1. beta-pyrochlore CsOs2O6: HSE06 magnetic moment 0.03 μ_B/atom
2. C15 LaRh2 (space group Fd-3m): optB86b-vdW magnetic moment 0.00 μ_B/atom
3. terbium manganite (space group Pnma): optB88-vdW (remark: in its own antiferromagnetic order; 4f moments left out) magnetic moment 0.00 μ_B/atom
4. C15 NbCo2 (space group Fd-3m): B3LYP (remark: in its own antiferromagnetic order) magnetic moment 0.00 μ_B/atom
5. barium chromate(V) (space group R-3m): r2SCAN+D3 (remark: in its own antiferromagnetic order) magnetic moment 0.00 μ_B/atom
6. GdCd4O(BO3)3 (space group Cm): HSE06+D3 (remark: in its own antiferromagnetic order) magnetic moment 0.00 μ_B/atom
7. diiron phosphide (space group P-62m): revPBE+D3 magnetic moment 0.95 μ_B/atom; vs experiment: net moment = 0.98 μB/atom (by magnetisation measurements, on a single crystal)
8. CdCl2-type nickelous chloride (space group R-3m): r²SCAN magnetic moment 0.67 μ_B/atom
9. NiSO4 (space group Cmcm): B3LYP (remark: in its own antiferromagnetic order) magnetic moment 0.00 μ_B/atom
10. A15 triniobium aluminide: PBE magnetic moment 0.00 μ_B/atom
11. KEuGeS4 (space group P21): vdW-DF-cx magnetic moment 0.87 μ_B/atom
12. Heusler Fe2VSn: r2SCAN0 magnetic moment 0.86 μ_B/atom
13. barium nickel tantalate (space group P-3m1): HSEsol (remark: in its own antiferromagnetic order) magnetic moment 0.00 μ_B/atom
14. L21 Ru2MnGa: optB86b-vdW (remark: in its own antiferromagnetic order) magnetic moment 0.00 μ_B/atom
15. α-manganic oxide (space group Pbca): BLYP (remark: in its own antiferromagnetic order) magnetic moment 0.00 μ_B/atom
16. red bronze KMo3O9: B3LYP magnetic moment 0.00 μ_B/atom
17. cubic lanthanum dihydride: LAK magnetic moment 0.04 μ_B/atom
18. cubic Laves phase LaPt2: vdW-DF2 magnetic moment 0.00 μ_B/atom
19. YbVO4 (space group I41/amd): SCAN magnetic moment 0.17 μ_B/atom
20. GdPt (space group Pnma): vdW-DF2 (remark: in its own antiferromagnetic order) magnetic moment 0.00 μ_B/atom; vs experiment: net moment = 3.35 μB/atom (at 4.2 K, from the spontaneous magnetisation)
21. rutile iridium(IV) oxide: r2SCAN0 magnetic moment 0.33 μ_B/atom
22. Mn2Al3Si3O11(OH)3 (space group P21/m): r2SCAN+rVV10 (remark: in its own antiferromagnetic order) magnetic moment 0.00 μ_B/atom
23. VCl3 (space group R-3): optB88-vdW magnetic moment 0.50 μ_B/atom
24. pyrite-type NiS2 (space group Pa-3): revTPSS (remark: in its own antiferromagnetic order) magnetic moment 0.00 μ_B/atom
25. Cr5B3 (space group I4/mcm): BEEF-vdW magnetic moment 0.00 μ_B/atom
26. inverse spinel cobalt gallate (space group Imma): PBE0 (remark: in its own antiferromagnetic order) magnetic moment 0.00 μ_B/atom
27. hexagonal iron monogermanide: HSE06+D3 magnetic moment 1.30 μ_B/atom; vs experiment: FeGe (cubic B20, P213): saturation moment per atom = 0.5 μB
28. bcc elemental iron (space group Im-3m): BEEF-vdW magnetic moment 2.32 μ_B/atom; vs experiment: saturation moment per atom = 2.219 μB (0 K)
29. alpha-uranium disilicide: vdW-DF2 (remark: in its own antiferromagnetic order) magnetic moment 0.00 μ_B/atom
30. Cs2AgF4 (space group Cmce): r2SCAN+D3 magnetic moment 0.14 μ_B/atom; vs experiment: saturation moment per atom = 0.1286 μB (saturation magnetization)
31. EuZn2P2 (space group P-3m1): rev-vdW-DF2 magnetic moment 1.40 μ_B/atom; vs experiment: saturation moment per atom = 1.36 μB (trigonal CaAl2Si2-type, single crystal, 2 K, SQUID magnetisation isotherm)
32. KEuSiS4 (space group P21): optB88-vdW magnetic moment 0.86 μ_B/atom